Crystal  Space group  Case  Theory  Remark  Result  expt.
V4CN3  Pm-3m  [001] axis strained uniaxially by -1.2%  DFT (r2SCAN)  doubtful  total energy per atom referenced to zero strain 2.834 meV atom⁻¹  -
cubic perovskite strontium titanate  -  [111] axis strained uniaxially by -1.6%  PBE+U  without LO-TO splitting  maximum zone-center phonon frequency (no LO-TO splitting) 547 1/cm  unstrained SrTiO3 (cubic perovskite, Pm-3m): highest zone-centre phonon = 544 cm⁻¹ (single crystal, 300 K, infrared ellipsometry)
W4SSe7  P3m1  +1.2% (0001) biaxial strain  PBE0@PBE  doubtful: the step to a band edge, which was taken from another method's bands, may not hold here  calculated energy gap 1.79 eV  -
ZnFeC2O6  R-3  -  PBE0  -  maximum spin magnetic moment on a single atom 3.570 μB  -
YBiIn2O6  P-3m1  -  DFT (PBEsol)  without LO-TO splitting  maximum zone-center phonon frequency (no LO-TO splitting) 610 1/cm  -
stannite-type Cu2CoSiS4  -  -  HSEsol  -  calculated energy gap 1.80 eV  -
MnIr3  Cmcm  -  SCAN  -  magnetic moment 0.00 Bohr magnetons per atom  -
WMo3Se2Te6  P-6m2  applied [11-20]–[1-100] shear of +3.38%  rev-vdW-DF2  -  nearest-neighbor distance averaged over all atoms 2.662 Å; minimum distance from Se to its nearest neighbors 2.557 Å; longest Se bond length in the first coordination shell 2.584 Å  -
GdPt3  Pm-3m  -  DFT (PBEsol)  -  electronic DOS in a window of about ±0.2 eV centered on the Fermi energy 0.669 states/eV per atom; mean Fermi velocity ⟨vF⟩ 4.153 10⁵ m/s; spin polarization around the Fermi energy -2.79 %; shear modulus (VRH average) 80.37 GPa; Hill-averaged Young's modulus 211.9 GPa; elastic constant C11 277.2 GPa  -
KLaTi2O6  Amm2  +2% uniaxial deformation along [100], cell otherwise fixed  DFT (PBEsol)  -  total energy per atom referenced to zero strain 4.512 meV atom⁻¹; uniaxial tensile stress (negative in compression) 6.308 GPa  -
SnC (tin carbide)  P-6m2  -  MACE-MPA-0 (machine-learned potential)  -  total-energy difference E − E_P63mc 803.9 meV atom⁻¹  -
AuGaSeTe  P4/mmm  -  MACE-MPA-0 (machine-learned potential)  -  enthalpy of formation -0.16 eV/atom  -
rutile-type ruthenium dioxide  -  under an applied pressure of 3 GPa  DFT (PBEsol)  -  electronic DOS in a window of about ±0.2 eV centered on the Fermi energy 0.560 states/eV per atom  -
AlH3 (aluminum hydride)  Pnnm  [100] axis strained uniaxially by -1%  DFT (PBEsol)  -  average volume per atom 9.5 Å³/atom  unstrained AlH3 (Pnnm): volume = 9.52 Å³/atom (293 K, diffraction)
HfTa4W2C7  R3m  +0.75% (0001) biaxial strain  DFT (r2SCAN)  -  cell length a 3.177 Å; lattice parameter c 53.69 Å; mass per unit volume 14.37 g/cc; nearest-neighbor distance averaged over all atoms 2.226 Å; minimum distance from Hf to its nearest neighbors 2.285 Å; longest Hf bond length in the first coordination shell 2.286 Å  -
IrSi2  Fm-3m  [001] axis strained uniaxially by +1.2%  DFT (r2SCAN)  -  average volume per atom 15.3 Å³/atom  -
In2SbBi  P4mm  -  PBE+D3(BJ)  without LO-TO splitting  maximum zone-center phonon frequency (no LO-TO splitting) 133 1/cm  -
Ba2ZrTiO6  Pmm2  -  MACE-MPA-0+D3(BJ) (machine-learned potential)  -  average volume per atom 14.2 Å³/atom  -
NbSn3S8  Cmmm  under an applied pressure of 1.5 GPa  SCAN  -  electronic DOS in a window of about ±0.4 eV centered on the Fermi energy 0.353 states/eV per atom  -
TaWMo2Se8  Cm  [010] axis strained uniaxially by +1.5%  DFT (LDA)  -  total energy per atom referenced to zero strain 2.401 meV atom⁻¹; uniaxial tensile stress (negative in compression) 2.512 GPa  -
Zn4Se3S  Pm-3m  -  optB88-vdW  -  Poisson's ratio (Voigt–Reuss–Hill average) 0.268; longitudinal sound speed in the polycrystalline material 4.746 km s⁻¹; shear sound speed (polycrystalline) 2.672 km s⁻¹; Debye characteristic temperature from elastic data 331.7 K  -
InGaAs2  P3m1  +1.6% (0001) biaxial strain  DFT (r2SCAN)  doubtful: the gap is so narrow that the bands may be crossed or inverted  calculated energy gap 0.10 eV  Ga0.5In0.5As (alloy): band gap = 0.8 eV (polycrystal, 100 K, direct, n = 5e16 to 2.5e18 cm-3, photoconductivity)
Ti3V2N5  R-3m  -  DFT (LDA)  -  calculated energy gap 0.00 eV  -
α-berlinite (aluminum phosphate)  -  -  DFT (PBE)  -  cell length a 5.062 Å; lattice parameter c 11.17 Å; mass per unit volume 2.451 g/cc; nearest-neighbor distance averaged over all atoms 1.574 Å; minimum distance from P to its nearest neighbors 1.538 Å; longest P bond length in the first coordination shell 1.540 Å  a = 4.94, c = 10.95 Å (α), density = 2.59 g/cm³ (hexagonal, 298 K)